compound & space group & case & functional & remark & result & experiment \\
\hline
Cu7CdO8 & P3m1 & (0001) in-plane biaxial strain of -0.5% & PET-OMat-S (machine-learned potential) & - & cell volume per atom 12.1 Å³ per atom & - \\
fluorite-type SiO2 & Fm-3m & - & r2SCAN+D3(BJ) & doubtful: it includes the strain energy of another functional's geometry & relative energy E_rel (reference: Pa-3 structure) 804.4 meV atom⁻¹ & - \\
AlAg6Zr & P4/mmm & - & DFT (PBEsol) & - & heat of formation -0.04 eV atom⁻¹ & - \\
H3PO4 & Cm & - & mTASK & - & electron effective mass m* 0.57 m_0 & - \\
CH3N3O2Se & P-1 & - & rVV10 & doubtful & harmonic average of the effective mass of holes over crystal directions 3.715 m_0 & - \\
Al4InP4As & Imm2 & - & GFN1-xTB (tight binding) & - & bulk modulus B 69 GPa & - \\
Zr3Ti3CN2 & P31m & - & r2SCAN+D3(BJ)-ATM & - & density of states N(E) averaged over approximately EF ± 0.2 eV 0.643 states/eV per atom; spin polarization near EF 15.81 %; largest atomic spin magnetic moment 0.191 Bohr magnetons & - \\
In2Sc2YN5 & Imm2 & - & DFT (r2SCAN) & - & lattice parameter a 3.298 angstrom; lattice parameter b 4.679 angstrom; cell length c 16.33 angstrom; density 6.306 g/cc; mean distance to the closest neighbouring atom 2.284 angstrom & - \\
TiLi2Ag2S4 & Cm & - & PET-OMat-S (machine-learned potential) & - & cell volume per atom 21.5 Å³ per atom & - \\
Be2Ge2P3Sb & C2 & - & DFT (LDA) & - & heat of formation -0.17 eV atom⁻¹ & - \\
Mg3Cd2S3Se2 & Imm2 & - & PET-OMAD-S (machine-learned potential) & - & bulk modulus B 53 GPa & - \\
La2P & I4/mmm & - & DFT (PBEsol) & - & cell volume per atom 26.0 Å³ per atom & - \\
CoAgNa2Cl6 & P-3m1 & - & DFT (r2SCAN) & - & cell volume per atom 25.7 Å³ per atom & - \\
CuOF & C2/m & - & DFT (r2SCAN) & doubtful: it includes the strain energy of another functional's geometry & heat of formation -0.86 eV atom⁻¹ & - \\
GaInTa4 & C2/m & - & BLYP & doubtful: the average over energy may be far from the value at the Fermi level itself, and can even change the other way & density of states N(E) averaged over approximately EF ± 0.2 eV 0.821 states/eV per atom & - \\
C11H12FIN4O3 & P1 & - & vdW-DF3-opt1 & - & harmonic average of the effective mass of holes over crystal directions 2.414 m_0 & - \\
cadmium diarsenide (CdAs2) & Pna21 & - & LAK & doubtful & harmonic average of the effective mass of holes over crystal directions 0.632 m_0 & CdAs2 (I4122): hole mass 0.346 m_e (in the basal plane, cyclotron resonance) \\
RhV & P4/mmm & pressurized to 9 GPa & DFT (r2SCAN) & - & volume change -3.263 % & - \\
hafnium(IV) selenide (HfSe2) & R-3m & - & rev-vdW-DF2 & - & cell volume per atom 25.6 Å³ per atom & - \\
W2N3Br3 & Pm & - & r2SCAN+rVV10 & - & first-shell ⟨d⟩ at the Br site 3.099 angstrom & - \\
C10H6Cl2N2S2 & P-1 & pressurized to 4 GPa & rVV10 & - & min. optical phonon freq. at Γ (imag. as negative) 76.10 cm-1 & - \\
Cd2Sn2Se3Te & C2/m & - & DFT (LDA) & - & calculated band gap 0.00 eV & - \\
TiZrHfO6 & P3m1 & - & r2SCAN+rVV10 & - & electron effective mass m* 2.14 m_0 & - \\
SnAl2I6 & R3 & - & rev-vdW-DF2 & - & heat of formation -0.85 eV atom⁻¹ & - \\
LiIrPb2O6 & R3 & - & MACE-MPA-0 (machine-learned potential) & doubtful: it relaxed to a cell whose proportions differ from the given one's by over 8% & heat of formation -1.25 eV atom⁻¹ & - \\
TlAuCl4 & C2/m & - & hybrid DFT (HSE06) & - & calculated band gap 2.25 eV & - \\
CdCu2SiS2Se2 & C2 & shear strain of +1.5% between the [100] and [010] directions & r2SCAN+D4+SOC & - & electron effective mass m* 0.16 m_0 & - \\
Ru2Sr2CP2 & C2/m & - & DFT (r2SCAN) & - & first-shell ⟨d⟩ at the Ru site 1.873 angstrom & - \\
Sn2Cu3Au3 & Pmmm & - & WC & doubtful: it includes the strain energy of another functional's geometry & heat of formation 0.01 eV atom⁻¹ & - \\
Pu2SOF2 & I222 & - & DFT (PBEsol) & doubtful & calculated band gap 0.00 eV & - \\
hafnium oxysulfide (HfOS) & P213 & uniaxial strain ε = +1.5% along [001] & HSE06@PBE & - & calculated smallest direct gap 4.854 eV & - \\
InCd2AgSe4 & I-42m & - & AM05 & doubtful: the gap is so narrow that the bands may be inverted & harmonic average of the effective mass of holes over crystal directions 0.103 m_0 & - \\